How well do first-principles methods describe Na3SbO4 (P2/c)?

### Volume
| source | value | notes |
|---|---|---|
| r2SCANh | 12.01 Å³/atom | calculated |
| DFT-PBEsol | 12.29 Å³/atom | calculated |
| DFT-PBE | 12.75 Å³/atom | calculated |
| the RPA on the volume (on PBEsol's orbitals) | 12.23 Å³/atom | calculated |
| hybrid DFT (HSE06) | 12.21 Å³/atom | calculated |
| DFT (r2SCAN) | 12.12 Å³/atom | calculated |
| r2SCAN+rVV10 | 11.96 Å³/atom | calculated |
| MACE-MPA-0+D3(BJ) (machine-learned potential) | 12.23 Å³/atom | calculated |
| experiment | 12.21 Å³/atom | diffraction |